Calculated properties

* 2H-tungsten diselenide: DFT (LDA) mean atomic volume 19.5 Å3/atom; vs experiment: volume = 20.15 Å³/atom (diffraction)
* open-framework silicon (Si24): DFT (LDA) mean atomic volume 21.5 Å3/atom; vs experiment: Si (Fd-3m): volume = 20.02 Å³/atom (298 K, diffraction)